Simulation summary

Mo2Si (I4/mcm)
functional: r²SCAN
density of states N(E) averaged over approximately EF ± 0.4 eV: 0.689 states/eV per atom
max. Γ phonon freq. (computed cell): 474.5 cm^-1

Cu2CdSnSeTe3 (Cm)
functional: GGA-PBEsol
Debye temperature (elastic): 199.2 K

Pb3Zn3SeTe5 (P3m1), at 1.5 GPa
functional: LDA
calculated bandgap energy: 0.00 eV

YLuNi2Sb2 (P-4m2), 1 + 1 superlattice
functional: r²SCAN
direction-averaged hole mass mh (harmonic mean): 0.217 m₀

BaPt (R-3m)
functional: HSE06
remark: without LO-TO splitting
highest Γ-point phonon frequency: 131 cm^-1

Cr3Si-type V3Pt, +2.4% biaxial strain in the (001) plane
functional: r²SCAN
remark: without LO-TO splitting
highest Γ-point phonon frequency: 272 cm^-1

SrMgSn2Al (I-4m2)
functional: PET-OMAD-S (machine-learned potential)
elastic tensor component C44: 11.33 GPa
Poisson's ratio (Voigt–Reuss–Hill average): 0.320
longitudinal wave velocity of the polycrystalline aggregate: 3.598 km s⁻¹
aggregate shear-wave velocity VS: 1.851 km s⁻¹
Debye temperature (elastic): 207.2 K

TlSnBr3 (R3c)
functional: r²SCAN
remark: doubtful: it relaxed to a cell whose proportions differ from the given one's by over 8%
average volume per atom: 38.2 A^3/atom

TaRhPt (P6_3/mmc)
functional: MS-PBEl
calculated bandgap energy: 0.00 eV

MnCo2Ge (Fm-3m), at 7.5 GPa
functional: GGA-PBEsol
density of states N(E) averaged over approximately EF ± 0.2 eV: 0.306 states/eV per atom
⟨vF⟩: 5.216 10⁵ m/s
spin polarization near the Fermi level: 97.09 %
maximum spin magnetic moment on a single atom: 2.948 Bohr magnetons
lab value: MnCo2Ge (L21, Fm-3m) at ambient pressure: ordered moment 3.6 μB (for Mn)

Cs2InAs (Amm2)
functional: HSE06
calculated bandgap energy: 0.68 eV

CuBS2 (I-42d), -0.5% uniaxial strain along [110]
functional: HSE06
calculated bandgap energy: 2.81 eV
lab value: CuBS2 (I-42d): optical gap 3.61 eV (at an unstated temperature, by diffuse reflectance, on a powder)

In2Al3P5 (I-4m2), at 3 GPa
functional: r²SCAN
frequency of the lowest Γ-point optical mode (negative values denote imaginary frequencies): 58.02 cm^-1

CsK2TlCl4 (P2/m)
functional: HSE06
formation energy from the elements: -1.80 eV atom⁻¹

barium trisulfide (Aea2), +2.4% uniaxial strain along [010]
functional: GGA-PBEsol
calculated Eg^dir: 0.978 eV
lab value: BaS3 (P-421m): optical gap 2.6 eV (give or take 0.1, at room temperature, from a Tauc plot of transmittance, on a polycrystalline film)

InAlPSb (R3m), -1.2% biaxial strain in the (0001) plane
functional: SCAN
density of states N(E) averaged over approximately EF ± 0.2 eV: 0.057 states/eV per atom

ordered TiGa0.5Al0.5 (Fm-3m)
functional: MACE-MPA-0 (machine-learned potential)
remark: without LO-TO splitting
highest Γ-point phonon frequency: 251 cm^-1

Ac2SeSBr2 (P-4m2), +0.5% biaxial strain in the (001) plane
functional: r²SCAN
static dielectric constant ε0: 13.1

Na2BiSbSe4 (P2/m)
functional: GGA-PBEsol
remark: doubtful
average high-frequency dielectric constant: 11.45
direction-averaged n(0): 3.383

Ga3P2As (Imm2)
functional: HSE12s
calculated Eg^dir: 2.404 eV

ordered In0.5Ga0.5Bi (P-4m2)
functional: PET-OMAD-S (machine-learned potential)
remark: metallic, and in good metals electrons carry most of the heat; the lattice part leaves out scattering by electrons, so may be too high
mean κ_lat (T = 300 K): 4.122 W/(m K)
κph(300 K) perpendicular to the c axis: 3.974 W/(m K)
lattice thermal conductivity κL along c at 300 K: 4.419 W/(m K)
orientation-averaged phonon thermal conductivity at 300 K for isotopically pure material: 4.127 W/(m K)

HgBe2ZnS2Se2 (Cmm2)
functional: HSE06
average volume per atom: 19.7 A^3/atom

cubic zirconium trialuminide
functional: optB88-vdW
frequency of the lowest Γ-point optical mode (negative values denote imaginary frequencies): 189.0 cm^-1

stannite-type Cu2ZnGeTe4
functional: rev-vdW-DF2
average volume per atom: 28.4 A^3/atom

RuGe2Al6 (P-62m)
functional: r²SCAN
density of states N(E) averaged over approximately EF ± 0.2 eV: 0.271 states/eV per atom

Cd3HgSSeTe2 (Cm)
functional: PET-OMAD-S (machine-learned potential)
aggregate shear-wave velocity VS: 1.441 km s⁻¹
Debye temperature (elastic): 155.3 K

LiNCO (Cmcm)
functional: GW (G0W0 from PBE)
calculated Eg^dir: 7.912 eV

Zn3Cd3SeTe5 (P3m1)
functional: GGA-PBEsol
remark: doubtful
mean κ_lat (T = 300 K): 2.631 W/(m K)
lattice thermal conductivity κL along c at 300 K: 2.256 W/(m K)
orientation-averaged phonon thermal conductivity at 300 K for isotopically pure material: 2.668 W/(m K)

ZnNiP (P4/nmm)
functional: HSE06
compression modulus: 138 GPa

Ca2ZnSnN (P4/mmm), on the lattice of Ca2MgSnN
functional: AM05
density of states N(E) averaged over approximately EF ± 0.2 eV: 0.557 states/eV per atom

CuCOBr (Pmn21)
functional: r²SCAN+D3(BJ)
remark: without LO-TO splitting
highest Γ-point phonon frequency: 2144 cm^-1

Mo8CrW (P-1)
functional: HSE06
formation energy from the elements: 0.14 eV atom⁻¹